At the PBE0 level, C15 ScIr2 (Fd-3m) shows a cell volume per atom of 16.5 Å³/atom. In experiments on it, the volume is 16.53 Å³/atom (diffraction).